At the PBE level, TiSi2O6 (C2) shows a density of 2.405 g cm⁻³, a mean NN distance of 1.651 Å, an a of 9.475 Å, a unit-cell parameter b of 5.055 Å, a c-axis length of 5.769 Å and a conventional unit cell angle β of 91.20 deg.
At the PBE+D3(BJ) level, Ga3AlP3As (Cm, #8) (+1.5% isotropic strain within the (001) plane) shows a direction-averaged hole mass m_h (harmonic mean) of 0.197 m0.
At the PBEsol level, HfMoCo2Si2 (Pmn21) shows a density of states within about 0.4 eV of the Fermi energy of 0.625 states/eV per atom.
According to B3LYP, clausthalite (lead selenide) has a theoretical E_g of 1.03 eV. As measured, it has a band gap of 0.26 eV (halite, 298 K).
At the PBE level, KInSe2 (I-42d, #122) (+1% isotropic strain within the (001) plane) shows a volume per atom of 34.5 Å³/atom. Experiment gives unstrained KInSe2 (C2/c) a volume of 31.17 Å³/atom (diffraction).
According to SevenNet-l3i5 (machine-learned potential), Ag2PdPbO4 (I-4m2, #119) (remark: without LO-TO splitting) has an ω_max(Γ) of 366 cm^-1.
According to rev-vdW-DF2, tantalum digermanide (I4/mmm, #139) has a theoretical E_g of 0.00 eV. As measured, TaGe2 (C40, P6222) has a band gap of 0 eV (a metal, no gap).
According to LDA, Pt4Au3 (R3m, #160) (uniaxial strain ε = +3% along [0001]) has an a of 2.760 Å, a c-axis length of 50.08 Å, a density of 20.67 g cm⁻³, a mean NN distance of 2.760 Å, a shortest Pt–neighbor distance in the first coordination shell of 2.760 Å and a longest Pt–neighbour distance in the first coordination sphere of 2.890 Å.
According to PBEsol, BaSrMn2O6 (P-6m2, #187) (in the ferromagnetic phase) has a net magnetic moment μ of 0.60 μ_B/atom.
At the PBEsol level, Fe3Co2 (I4/mmm) (+2.25% biaxial strain in the (001) plane, other dimensions held) shows a mean NN distance of 2.459 Å, a shortest Co–neighbor distance in the first coordination shell of 2.459 Å and a longest Co–neighbour distance in the first coordination sphere of 2.461 Å.
According to PBE+D3(BJ), TaSSe (P-6m2, #187) has a density of states within about 0.2 eV of the Fermi energy of 0.789 states/eV per atom.
At the rev-vdW-DF2 level, 1T-tin diselenide (P-3m1, #164) (-3% isotropic strain within the (0001) plane) shows a theoretical lowest direct bandgap of 1.000 eV. Measurements on unstrained SnSe2 (CdI2 type, P-3m1) find a smallest direct gap of 1.97 eV (single crystal, 77 K, allowed direct transitions, optical absorption edge).
At the PBE+SOC level, C15 CaPt2 (Fd-3m, #227) (pressurized to 1.5 GPa) shows a density of states within about 0.2 eV of the Fermi energy of 0.694 states/eV per atom.
According to LDA, Fe2Co3Ni3 (Pmmm) has a net magnetic moment μ of 1.48 μ_B/atom.
At the PBE level, Bi7As3 (Cm, #8) ((010)-plane biaxial strain: -3%, cell clamped out of plane) (remark: doubtful) shows a density of states within about 0.2 eV of the Fermi energy of 0.148 states/eV per atom.
According to PBE, BaSrCoNiO5 (Pmmm) has a net magnetic moment μ of 0.49 μ_B/atom.
At the GW (G0W0 from PBE) level, GaAl2P3 (P3m1, #156) shows a theoretical E_g of 2.16 eV.
At the rSCAN level, TiV3O8 (P2/m, #10) (+1% isotropic strain within the (001) plane) shows a density of states within about 0.4 eV of the Fermi energy of 0.423 states/eV per atom, a spin polarization around the Fermi energy of 99.71 % and a maximum site-projected spin moment of 1.308 Bohr magnetons.
According to SCAN, cubic PbTiO3 (Pm-3m) has an enthalpy of formation of -2.59 eV per atom. Experiment gives PbTiO3 (distorted CaTiO3 type, P4mm) a formation enthalpy of -286.5 kcal/mol (298 K).
At the PBEsol level, YScAlN3 (P3m1, #156) shows a volume per atom of 11.2 Å³/atom.
According to PBE, Sr3Ti2ZrO9 (P4/mmm, #123) (pressurized to 2 GPa) has an a of 4.020 Å, a c-axis length of 11.96 Å, a density of 5.102 g cm⁻³, a mean NN distance of 2.135 Å, a shortest Ti–neighbor distance in the first coordination shell of 1.921 Å and a longest Ti–neighbour distance in the first coordination sphere of 2.010 Å.
At the optB88-vdW level, Ga3As2Sb (F222, #22) (Imm2-ordered) (remark: doubtful: it includes the strain energy of another functional's geometry) shows an energy relative to the I-4m2 ordering of -0.007 meV atom⁻¹.
According to LDA, WBiI (P-6m2, #187) has a density of states within about 0.2 eV of the Fermi energy of 0.984 states/eV per atom.
At the r2SCAN level, hexagonal tungsten mononitride (P-6m2, #187) (+1.6% isotropic strain within the (0001) plane) shows a density of states within about 0.2 eV of the Fermi energy of 0.502 states/eV per atom and a ⟨v_F⟩ of 7.026 10⁵ m/s.